Calculated properties

Calculations on W4Al2CN in P-3m1 with PET-MAD-S 1.6 (machine-learned potential) yield an isotropic shear modulus μ (Hill approximation) of 107.9 GPa, a Hill Young's modulus E_H of 279.4 GPa, an elastic tensor component C11 of 335.0 GPa, an elastic tensor component C12 of 174.5 GPa, an elastic tensor component C13 of 141.1 GPa and an elastic tensor component C33 of 464.9 GPa. With PET-OMat-S (machine-learned potential), we obtain for AlRhRuTa in P4mm, #99 an isotropic shear modulus μ (Hill approximation) of 70.80 GPa, a Hill Young's modulus E_H of 191.0 GPa, an elastic tensor component C11 of 282.0 GPa, an elastic tensor component C12 of 150.6 GPa, an elastic tensor component C13 of 190.4 GPa and an elastic tensor component C33 of 269.0 GPa. With PET-OMAD-S (machine-learned potential), we obtain for AuMgSb in F-43m, #216 an isotropic shear modulus μ (Hill approximation) of 22.81 GPa, a Hill Young's modulus E_H of 61.76 GPa, an elastic tensor component C11 of 91.45 GPa, an elastic tensor component C12 of 59.99 GPa, an elastic tensor component C44 of 29.25 GPa and a highest Γ-point phonon frequency of the simulation cell of 209.2 1/cm. Calculations on LiF with PET-OMAD-S (machine-learned potential) yield an isotropic shear modulus μ (Hill approximation) of 56.24 GPa, a Hill Young's modulus E_H of 138.4 GPa, an elastic tensor component C11 of 143.3 GPa, an elastic tensor component C12 of 56.76 GPa, an elastic tensor component C44 of 67.01 GPa and a Poisson's ratio ν_H in the Hill approximation of 0.231. In the lab, LiF (Fm-3m) shows a shear modulus of 48.82 GPa (NaCl structure, polycrystal, 298 K, Voigt-Reuss-Hill average of single-crystal constants, from single-crystal elastic constants), a Young's modulus of 110 GPa, a C11 of 111.2 GPa (single crystal, 300 K, adiabatic), a C12 of 47.67 GPa (NaCl type, single crystal, 298 K, adiabatic), a C44 of 63.6 GPa (single crystal, 298 K, adiabatic) and a Poisson's ratio of 0.215 (298 K, adiabatic, Hill average of single-crystal elastic constants, ultrasonic). With PET-OMAD-S (machine-learned potential), we obtain for rock-salt SnSb in Fm-3m, #225 an isotropic shear modulus μ (Hill approximation) of 27.15 GPa, a Hill Young's modulus E_H of 69.89 GPa, an elastic tensor component C11 of 126.8 GPa, an elastic tensor component C12 of 18.68 GPa, an elastic tensor component C44 of 16.45 GPa and a Poisson's ratio ν_H in the Hill approximation of 0.287. Calculations on 3C-SiC in F-43m with GGA-PBEsol yield an isotropic shear modulus μ (Hill approximation) of 187.2 GPa, a Hill Young's modulus E_H of 438.3 GPa, an elastic tensor component C11 of 390.3 GPa, an elastic tensor component C12 of 137.8 GPa and an elastic tensor component C44 of 243.8 GPa. In experiments on SiC (F-43m), the shear modulus is 192 GPa (zinc blende (3C, beta), quoted earlier experiment), the Young's modulus is 430 GPa (β, cubic), the C11 is 390 GPa (cubic), the C12 is 142 GPa (cubic) and the C44 is 256 GPa (β, single crystal, 298 K). Calculations on MgO (+4.5% shear, axes [110] and [001]) with GGA-PBEsol yield an isotropic shear modulus μ (Hill approximation) of 124.3 GPa, a Hill Young's modulus E_H of 295.4 GPa, a total energy per atom referenced to zero strain of 8.531 meV per atom, a stress in shear of 6.489 GPa and a Poisson's ratio ν_H in the Hill approximation of 0.188. Experimentally, MgO (Fm-3m) has a Young's modulus of 310 GPa (at room temperature, on a single crystal). Experimentally, unstrained MgO (Fm-3m) has a shear modulus of 131 GPa. Experimentally, unstrained MgO (rock salt, Fm-3m) has a Poisson's ratio of 0.18 (293 K). Calculations on ZrHf₃N₄ in P-6m2, #187 with GGA-PBEsol yield an isotropic shear modulus μ (Hill approximation) of 173.7 GPa, a Hill Young's modulus E_H of 430.5 GPa, an elastic tensor component C11 of 539.3 GPa, an elastic tensor component C12 of 148.6 GPa, an elastic tensor component C13 of 134.8 GPa and an elastic tensor component C33 of 565.3 GPa.